Compound	Symmetry	System	Theory	Remark	Result	experiment
copper tin germanide Cu6SnGe	Pmm2	-	GGA-PBEsol	-	volume 13 A^3/atom	-
silver tantalum oxide AgTaO3	R-3c	-	vdW-DF	-	volume 13 A^3/atom	AgTaO3 (R3c): volume = 12.10 Å³/atom (diffraction)
hafnium tin oxide HfSn3O8	P-42m	at 6 GPa	GW (G0W0@PBE)	-	computed smallest direct gap 3.239 eV	-
PbCdSe2	Pmn21	-	PET-MAD-S 1.6 (machine-learned potential)	-	enthalpy of formation -0.7 eV per atom	-
SnHf2SiO8	P2	-	DFT-LDA	-	effective mass of electrons 1.55 mₑ	-
In3P2As	Cm	Cm order with 50% unlike pairs	PET-OMAD-S (machine-learned potential)	-	enthalpy of formation -0.2 eV per atom	-
Pt2GeSi	Pmn21	+1% biaxial strain in the (010) plane	GGA-PBE	-	density of states at the Fermi energy 0.232 states/eV per atom	-
Ca4NSbBr2	I-4m2	at 3 GPa	GGA-PBEsol	-	effective mass of electrons 0.37 mₑ	-
hafnium niobium vanadium oxide HfNbV2O8	P2/m	+3% biaxial strain in the (001) plane	CHGNet 0.3.0 (machine-learned potential)	-	E_strain 12.54 meV atom⁻¹; mean in-plane normal stress in the tension-positive convention 5.894 GPa	-
Ge3In2O6	I4/mmm	-	GGA-PBEsol	doubtful	orientationally averaged effective hole mass (harmonic average) 0.974 mₑ	-
barium strontium titanium oxide BaSrTi2O6	Amm2	+0.5% uniaxial strain along [100]	PET-MAD-S 1.6 (machine-learned potential)	-	E_strain 0.216 meV atom⁻¹; σ_uniaxial (tensile > 0) 1.118 GPa	-
cesium gold oxide CsAuO	Cmcm	-	GGA-PBE	-	computed bandgap 1.5 eV	-
SrScIr4 intermetallic	F-43m	+4.5% biaxial strain in the (001) plane	GGA-PBE	-	computed bandgap 0.0 eV	-
Ag2Co2AlGaO6	Pmm2	-1.2% biaxial strain in the (001) plane	GGA-PBE	not the ground state	unit cell dimension a 3.313 Å; cell parameter along the b axis 3.799 Å; lattice parameter c 10.98 Å; mass per unit volume 6.324 g/cm3; average nearest-neighbor distance 1.997 Å; minimum first-shell distance around Ga 1.903 Å	-
cobalt nickel silicide CoNi7Si4	P-3m1	at 5 GPa	r²SCAN	-	volume 10 A^3/atom	-
WMoSi2C4	P3m1	+1% biaxial strain in the (0001) plane, other dimensions held	GGA-PBEsol	-	density of states N(E) averaged over approximately E_F ± 0.2 eV 0.388 states/eV per atom; E_strain 2.975 meV atom⁻¹; mean in-plane normal stress in the tension-positive convention 4.962 GPa	-